Computed values

formula	symmetry	system	theory	remark	result	experiment
NiCuSn	P3m1	-	GGA-PBEsol	-	mass per unit volume 8.214 g/cm3; avg. NN distance r$_{NN}$ 2.508 Å; lattice parameter a 3.661 Å; cell length c 8.393 Å; mean Sn-site bond distance (CN = 12) 2.986 Å	-
Ta$_2$V$_2$CN$_3$	C2/m	on the lattice of Ta2Nb2CN3	GGA-PBE	-	N(E) within ~0.2 eV of E$_F$ 0.502 states/eV per atom	-
SnSi$_3$O$_8$	Cmmm	-	GGA-PBE	-	relative energy vs. Immm ordering -11.56 meV per atom	-
Cu$_2$InGaO$_4$	P$\bar{3}$m1	-	GGA-PBEsol	doubtful	relative permittivity ε$_r$ (electronic contribution, averaged over directions) 5.723	-
TaMnRuAl	F-43m	-	SevenNet-0 (machine-learned potential)	-	volume 14 Å^3/atom	-
BaCaZr$_2$O$_6$	P4/mmm	started as P4/mmm (form 2)	GGA-PBEsol	-	formation energy per atom -3.3 eV/atom	-
Nb$_5$As$_6$	P6$_3$/mcm	-	PET-OMat-S (machine-learned potential)	-	B$_0$ 86 GPa	-
C40 CrSi2	P6222	-	GGA-PBEsol	without LO-TO splitting	highest-frequency Γ mode without LO–TO splitting 483 cm-1	highest zone-centre phonon 456 cm⁻¹ (single crystal, 295 K, circularly polarised Raman)
Mo$_2$CoNiSi$_2$	R$\bar{3}$m	-	r²SCAN	-	N(E) within ~0.2 eV of E$_F$ 0.599 states/eV per atom	-
ScP	F$\bar{4}$3m	-	PET-MAD-S 1.6+D3(BJ) (machine-learned potential)	-	volume 26 Å^3/atom	ScP (Fm-3m): volume 18.74 Å³/atom (diffraction)
WVSe$_2$Te$_2$	-	2D slab, +1.5% uniaxial strain along a shortest lattice vector	GGA-PBEsol	doubtful	electron work function 4.7 eV	-
CsKHCl	P4mm	-	SevenNet-l3i5 (machine-learned potential)	without LO-TO splitting	highest-frequency Γ mode without LO–TO splitting 576 cm-1	-
θ-CuGa$_2$	-	-	LDA	-	volume 15 Å^3/atom	volume 15.59 Å³/atom (diffraction)
Se	P3$_1$21	-	r²SCAN+rVV10	-	calculated band gap 1.1 eV	band gap 1.74 eV (hexagonal, 300 K)
B1 TiC	-	-	PW91	-	volume 10 Å^3/atom	volume 10.13 Å³/atom (diffraction)
2H-Si	-	-	MACE-MPA-0 (machine-learned potential)	-	volume 21 Å^3/atom	Si (Fd-3m): volume 20.02 Å³/atom (diffraction)
VPb3	Pm-3n	-	SevenNet-0 (machine-learned potential)	-	lowest zone-center optical phonon frequency (negative if imaginary) -60.04 cm-1	-
GeSe	-	2D slab	GGA-PBEsol	-	calculated band gap 0.9 eV	-
Pb$_2$PdO$_3$	Immm	-	GGA-PBE	-	lowest zone-center optical phonon frequency (negative if imaginary) -173.3 cm-1	-
α-quartz SiO$_2$	P3$_2$21	-1.2% uniaxial strain along [0001]	non-SCC DFTB (tight binding)	-	volume 12 Å^3/atom	unstrained SiO2 (P3221): volume 12.57 Å³/atom (diffraction)
CoCrS$_2$Br$_2$	-	2D slab, +0.5% biaxial strain in its plane	GGA-PBE	-	avg. NN distance r$_{NN}$ 2.364 Å; thickness t measured between outermost atomic centres 5.541 Å; minimum first-shell distance around S 2.265 Å; maximum first-shell S–neighbour separation r$_{max}$ 2.384 Å	-
Hf2Nb3N5	R-3m	-	PET-OMat-S (machine-learned potential)	-	B$_0$ 271 GPa	-
Ga2InSb2As	P3m1	at 6 GPa	SevenNet-l3i5 (machine-learned potential)	-	volume 26 Å^3/atom	-
SiSn	Cm	+3% biaxial strain in the (001) plane, other dimensions held	GGA-PBEsol	-	calculated band gap 0.0 eV	-